formula & symmetry & system & theory & remark & result & measured \\
\hline
potassium metaniobate & R$\bar{3}$ & - & r2SCAN+D3(BJ)-ATM & - & energy relative to the R3m structure 43.03 meV/atom & - \\
tungsten diphosphide & C2/m & - & SevenNet-0 (machine-learned potential) & - & volume 14.9 Å³/atom & volume = 14.60 Å³/atom (diffraction) \\
diarsenic triselenide & - & 2D form & PBEsol & - & ionization energy 5.24 eV & - \\
WMoSe4 & - & sheet, +0.8% biaxial strain in its plane & optB86b-vdW & - & hole mass (harmonic mean over directions) 0.540 m_e & - \\
calcite-type scandium orthoborate & R$\bar{3}$c & +3.6% [0001]/[1$\bar{1}$00] shear strain & SCAN & - & mean electron mass 1.38 m_e & - \\
alpha-quartz SiO2 & P3121 & at 5 GPa & PBE & - & lattice constant a 4.811 Å; lattice constant c 5.347 Å; density 2.793 g/cm³; mean distance to the nearest neighbour 1.621 Å; shortest distance from O to its first shell of neighbours 1.621 Å; longest distance from O to its first shell of neighbours 1.627 Å & SiO2 (low quartz (trigonal), P3121) at ambient pressure: a = 4.91, c = 5.4 Å (low-temperature form, called beta in source); SiO2 (α-quartz, P3121) at ambient pressure: density = 2.655 g/cm³ \\
LaIr3Pb2 & P6/mmm & - & optB88-vdW & - & density of states within about 0.2 eV of the Fermi level 0.560 states/eV per atom & - \\
yttrium monoiodide & P$\bar{3}$m1 & - & r2SCAN+D3(BJ) & without LO-TO splitting & top optical phonon 202 cm-1 & - \\
zinc-blende aluminium arsenide & F$\bar{4}$3m & -2% (001) biaxial strain & r2SCAN & - & computed smallest direct gap 2.741 eV & unstrained AlAs (zincblende, F-43m): smallest direct gap = 3.02 eV (300 K, earlier measurement quoted from literature) \\
GaAlN2 & R3m & - & PBEsol & - & volume 10.9 Å³/atom & - \\
Mg$_{3}$Al$_{2}$N$_{4}$ & C2/c & +1.5% strain applied along the [001] axis & PBE+D3(BJ) & - & computed band gap 2.83 eV & - \\
Ag$_{2}$PbGeTe$_{4}$ & Ama2 & - & HSE06@PBE & - & computed band gap 1.00 eV & - \\
In$_{3}$AlGa$_{2}$P$_{6}$ & P31m & - & GFN1-xTB (tight binding) & - & volume 23.9 Å³/atom & - \\
Na2ZnHfO4 & C2/m & +1.2% shear strain between [010] and [100] & PBE0 & - & computed band gap 5.40 eV & - \\
MgZn$_{2}$In$_{2}$O$_{6}$ & R3m & biaxially strained by +2.4% in the (0001) plane, cell otherwise fixed & PBEsol & doubtful & hole mass (harmonic mean over directions) 1.269 m_e & - \\
cadmium monosulfide & P6$_{3}$mc & fixed CdSe cell & PBEsol & - & elastic Debye temperature 231.8 K & unstrained CdS (hexagonal, P63mc): Debye temperature = 215 K \\
KMgSb & P4/nmm & -4.5% (001) biaxial strain & LDA & - & lattice constant a 4.508 Å; lattice constant c 8.338 Å; density 3.630 g/cm³; mean distance to the nearest neighbour 3.038 Å; shortest distance from K to its first shell of neighbours 3.422 Å; longest distance from K to its first shell of neighbours 3.738 Å & unstrained KMgSb (P4/nmm): a = 4.812, c = 8.202 Å \\
rock-salt lead monotelluride & - & - & PET-OMAD-S (machine-learned potential) & - & bulk modulus 39 GPa & bulk modulus = 41.3 GPa (cubic, from elastic constants) \\
ordered Zr$_{0.5}$Ti$_{0.5}$O$_{2}$ & P$\bar{4}$m2 & - & PBEsol & doubtful: it includes the strain energy of another functional's geometry & energy of formation -3.22 eV/atom & ZrTiO4 (alloy, Pbcn): formation enthalpy = -2024 kJ/mol (298 K, oxide-melt solution calorimetry) \\
Mg2ZnCl6 & C2/m & - & PBE+D3(BJ) & - & shortest distance from Mg to its first shell of neighbours 2.497 Å; longest distance from Mg to its first shell of neighbours 2.497 Å & - \\
α-Ti & P63/mmc & +0.8% biaxial strain in the (0001) plane & GFN1-xTB (tight binding) & - & lowest optical phonon at the zone centre (negative if imaginary) 153.2 cm⁻¹ & - \\
ordered CdS$_{0.5}$Se$_{0.5}$ & P$\bar{4}$m2 & biaxially strained by +3% in the (001) plane, cell otherwise fixed & PBEsol & - & energy relative to the unstrained cell 15.30 meV/atom; mean in-plane stress, positive in tension 3.150 GPa & - \\
ordered HfSe$_{0.5}$Te$_{1.5}$ & P3m1 & fixed Mo$_{2}$SeTe$_{3}$ cell & optB88-vdW & - & density of states within about 0.2 eV of the Fermi level 0.785 states/eV per atom & - \\
ordered Zr$_{0.5}$Ti$_{0.5}$Se$_{2}$ & P$\bar{4}$m2 & - & PBE & - & density of states within about 0.2 eV of the Fermi level 0.117 states/eV per atom & - \\